Calculations on Hf3Te2Se (#12) (in the unit cell of Ti3Te2Se) with BEEF-vdW yield a calculated energy gap of 0.00 eV.
With DFT-LDA, we obtain for C10H10Cl2ZnN6O2 (#2) an effective mass of electrons of 4.77 m₀.
Calculations on Ti3Ga4 (Immm) (+1% uniaxial strain along [100]) with r2SCAN meta-GGA yield an average volume per atom of 15.8 Å³/atom.
With GGA-PBEsol, we obtain for Hf2NiSi2 (#12) an average volume per atom of 15.3 Å³/atom.
With DFT-LDA, we obtain for mitrofanovite Pt3Te4 an average volume per atom of 23.0 Å³/atom. In experiments on Pt3Te4 (R-3m), the volume is 23.21 Å³/atom (diffraction).
Calculations on PdAuCu3 (C2/c) with GGA-PBEsol (remark: without LO-TO splitting) yield a top zone-centre optical mode of 236 cm-1.
Calculations on BiN2F5 (#71) (biaxial ε∥ = -1.5%, (100) plane) with r2SCAN+D3(BJ) yield an average volume per atom of 16.5 Å³/atom.
With PET-OMat-S+D3(BJ) (machine-learned potential), we obtain for Mg5ZnSTe5 (P3m1) (remark: without LO-TO splitting) a top zone-centre optical mode of 374 cm-1.
Calculations on FeIr4In3 (#123) (biaxial ε∥ = +1.2%, (001) plane) with GAM (remark: doubtful: it relaxed to a cell whose proportions differ from the given one's by over 8%) yield an average volume per atom of 16.5 Å³/atom.
Calculations on LiB (#194) with WC (remark: doubtful) yield an avg. Fermi velocity vF of 5.343 10⁵ m/s.
Calculations on C2N2O (Cmce) with HSE06+D3 yield a calculated lowest direct bandgap of 6.542 eV.
With MACE-MPA-0 (machine-learned potential), we obtain for K3RhO4 (I4/mmm) (remark: without LO-TO splitting) a top zone-centre optical mode of 695 cm-1.
Calculations on CuMn2InS4 (#121) with DFT-LDA yield an effective mass of electrons of 0.29 m₀.
With GLLB-SC, we obtain for SrCaMgPAs (#36) (under biaxial strain of +3.6% in the (100) plane, other dimensions fixed) a hole effective mass (harmonic mean over directions) of 0.541 m₀.
With GGA-PBEsol, we obtain for BeK2SiTeSe3 (#1) an effective mass of electrons of 1.07 m₀.
Calculations on Pb4Sn2S3Se3 (Cm) with GGA-PBEsol yield an average volume per atom of 26.4 Å³/atom.
With vdW-DF-C09, we obtain for TaW3S7Te (#156) (remark: doubtful: it includes the strain energy of another functional's geometry) an E_f of -1.05 eV/atom.
With DFT-LDA, we obtain for LaMnPtGe2 (#119) an average volume per atom of 17.7 Å³/atom.
With HSE06 hybrid DFT, we obtain for ordered Rb2Zr0.5Ti0.5Sb2 (#23) an E_f of -0.56 eV/atom.
With r2SCAN+SOC, we obtain for Rh6PdCu (#12) a density of states N(E) averaged over approximately EF ± 0.4 eV of 1.291 states/eV per atom.
Calculations on KMn2F7 (#65) with HSE06 hybrid DFT (remark: doubtful: it includes the strain energy of another functional's geometry) yield an E_f of -2.74 eV/atom.
Calculations on Y2AuPd3 (#99) (uniaxially strained by +1% along [100]) with PET-OMat-S (machine-learned potential) yield a total energy per atom referenced to zero strain of 0.232 meV per atom and an applied uniaxial stress (σ > 0 for tension) of 0.377 GPa.
Calculations on Pt7Si (#225) with GFN1-xTB (tight binding) yield an average volume per atom of 17.1 Å³/atom.
With HSE06+D3(BJ), we obtain for Hf3SSe3Te2 (Cm) (-0.8% biaxial strain in the (100) plane) a calculated energy gap of 0.36 eV.
Calculations on ordered Cs0.6Na0.4Cl0.6I0.2Br0.2 (#119) with PET-MAD-S 1.6 (machine-learned potential) yield an E_f of -1.99 eV/atom.
With AM05, we obtain for demicheleite-(Cl) (BiSCl) an effective mass of electrons of 0.71 m₀.
With MS-B86bl, we obtain for MnNi2As (P4/mmm) a net magnetic moment μ of 0.05 μ_B/atom.
Calculations on Zn2GeSiN4 (I-42m) with B3PW91 yield a calculated lowest direct bandgap of 3.602 eV.
Calculations on Sc5MnPd4 (#123) with SevenNet-l3i5 (machine-learned potential) (remark: without LO-TO splitting) yield a top zone-centre optical mode of 270 cm-1.
With PBEsol0, we obtain for NaTaO3 (#62) (under 3 GPa) a calculated lowest direct bandgap of 4.542 eV. Experiment gives NaTaO3 (orthorhombic perovskite, Pnma) at ambient pressure a band gap of 4.0 eV.
With HSE06 hybrid DFT, we obtain for Na2SrBe2F8 (#166) (+2.4% [11-20]/[1-100] shear strain) an average distance from each atom to its closest neighbor of 1.751 Å, a shortest Na nearest-neighbour distance of 2.368 Å and a longest Na bond length in the first coordination shell of 3.068 Å.
Calculations on ordered BaMg2Zn0.5Cd0.5Cu (#99) with r2SCAN meta-GGA (remark: doubtful) yield a density of states N(E) averaged over approximately EF ± 0.4 eV of 0.584 states/eV per atom.